Computed values

[PET-OMAD-S (machine-learned potential)] C2Sr-I, uniaxial [110] strain of +1.5%: lowest zone-centre optic mode frequency (negative when imaginary) = 162.6 cm^-1
[MACE-MPA-0 (machine-learned potential)] Co3Ag2Cu [P3m1], +0.8% biaxial strain in the (0001) plane: total energy per atom referenced to zero strain = 1.594 meV/atom, average in-plane normal stress (+ tensile, − compressive) = 2.283 GPa
[r2SCAN+rVV10] CGeSiSn [R3m]: density of states N(E) averaged over approximately EF ± 0.2 eV = 0.177 states/eV per atom
[PET-OMAD-S (machine-learned potential)] O2Sn [P4_2/nmc] (remark: without LO-TO splitting): highest Γ-point phonon frequency = 704 cm^-1 [experimental value: O2Sn (rutile, P42/mnm): highest zone-centre phonon = 776 cm⁻¹ (B2g Raman)]
[WC] PdH [Fm-3m], +0.8% biaxial strain in the (001) plane: density of states N(E) averaged over approximately EF ± 0.2 eV = 0.236 states/eV per atom, average vF = 7.677 10⁵ m/s, total energy per atom referenced to zero strain = 0.428 meV/atom, average in-plane normal stress (+ tensile, − compressive) = 0.967 GPa
[GGA-PBEsol] RuCuAl2 [P4/mmm]: a-axis length = 4.151 Å, lattice parameter c = 3.014 Å, crystal density = 6.989 g/cm³, mean nearest-neighbour distance = 2.565 Å
[SevenNet-l3i5 (machine-learned potential)] Co4MoZr [F-43m]: volume per atom = 12.9 Å^3/atom
[MACE-MPA-0 (machine-learned potential)] Bi3TiAl2O9 [P4/mmm], at 8 GPa: volume per atom = 11.0 Å^3/atom
[r2SCAN meta-GGA] In3Ga2AlSb6 [Cm] (remark: doubtful: it includes the strain energy of another functional's geometry): E_form = -0.21 eV atom⁻¹
[PET-OMat-S (machine-learned potential)] HgMnTe2 [R3m] (remark: not the ground state): E_form = -0.13 eV atom⁻¹
[GGA-PBEsol] CaCl2-type O2V: density of states N(E) averaged over approximately EF ± 0.4 eV = 0.557 states/eV per atom, spin polarization near the Fermi level = 78.12 %, maximum site-projected spin moment = 1.016 Bohr magnetons
[MACE-MPA-0 (machine-learned potential)] C3Nb2Ta [Immm]: K0 = 351 GPa
[GGA-PBEsol] AlCdInO4 [R3m], +2% strain along [11-20], no Poisson relaxation: mean nearest-neighbour distance = 2.005 Å, d_min(Al–first shell) = 1.850 Å, maximum first-shell Al–neighbour separation r_max = 1.942 Å
[GGA-PBE] B3InO6 [C2]: K0 = 90 GPa
[GGA-PBE] Mg2O6TiZr [Fm-3m]: CBM effective mass = 0.27 m0
[GGA-PBE] Li2NbO6Ta [R-3], (0001) in-plane biaxial strain of +0.8%: hole eff. mass (directional harmonic avg.) = 1.757 m0
[GFN1-xTB (tight binding)] Al3GaP4 [Cm], uniaxial [010] strain of +2.4%: total energy per atom referenced to zero strain = 3.730 meV/atom, σ (uniaxial, tension positive) = 2.248 GPa
[HSE06@PBE] Cd3SSe2 [Imm2]: calculated E_gap = 1.41 eV
[HSE06 hybrid DFT] Pb2Sn4Se3Te3 [P2/m], -1.2% biaxial strain in the (001) plane: calculated E_gap = 0.00 eV
[r2SCAN meta-GGA] Se8Ti3Zr [P-4m2]: density of states N(E) averaged over approximately EF ± 0.4 eV = 0.273 states/eV per atom
[GGA-PBEsol] HfMoSi [Pnma], +4.5% biaxial strain in the (001) plane: a-axis length = 7.212 Å, lattice parameter b = 3.610 Å, lattice parameter c = 7.913 Å, crystal density = 9.752 g/cm³, mean nearest-neighbour distance = 2.613 Å, d_min(Si–first shell) = 2.531 Å
[GW (G0W0 from PBE)] cubic F3MgRb: calculated Eg^dir = 11.40 eV
[MACE-MPA-0 (machine-learned potential)] AlGaSe3 [R-3c]: E_form = -0.54 eV atom⁻¹
[r2SCAN meta-GGA] AuCaLaSi3 [Amm2] (remark: doubtful): density of states N(E) averaged over approximately EF ± 0.4 eV = 0.353 states/eV per atom
[GGA-PBE] CrHf2N3 [C2/m], Immm ordering: total magnetic moment per atom = 0.36 Bohr magnetons per atom
[GGA-PBE] SnGeSi2O8 [P2/m], +3% uniaxial strain along [010]: calculated Eg^dir = 1.920 eV
[MEAM (force field)] Pd [Fm-3m], at 6 GPa: volume per atom = 14.3 Å^3/atom [experimental value: Pd (Fm-3m) at ambient pressure: volume = 14.75 Å³/atom (diffraction)]
[vdW-DF-cx] hexagonal Na3Sb [P63/mmc], +3% uniaxial strain along [1-100]: total energy per atom referenced to zero strain = 2.629 meV/atom, σ (uniaxial, tension positive) = 0.942 GPa
[PET-OMat-S (machine-learned potential)] L10 FeNi, +2% equibiaxial strain in (001), other strain components zero: total energy per atom referenced to zero strain = 9.431 meV/atom, average in-plane normal stress (+ tensile, − compressive) = 6.495 GPa
[HSEsol] BaO3Ru [Cmmm], constrained to the SrRuO3 lattice: maximum site-projected spin moment = 1.072 Bohr magnetons
[GGA-PBE] CaCrLu2O6 [R-3]: density of states N(E) averaged over approximately EF ± 0.2 eV = 0.536 states/eV per atom, spin polarization near the Fermi level = 100 %, maximum site-projected spin moment = 1.800 Bohr magnetons
[PET-OMat-S (machine-learned potential)] ZnSnN2 [R-3m]: volume per atom = 11.6 Å^3/atom